Calculated properties

When CsSc(SeO3)2 in Pnma, #62 is calculated with vdW-DF3-opt2, the lattice constant a is 17.490 angstrom, the b-axis length is 5.650 angstrom and the lattice parameter c is 6.855 angstrom. When it is measured, a = 17.48, b = 5.604, c = 6.992 Å (298 K, diffraction, on the paper's own axes).
When NaCl-type barium sulfide is calculated with DFT-PBEsol, the high-frequency dielectric constant is 4.99. In experiments on it, the electronic permittivity is 4.64 (rock-salt).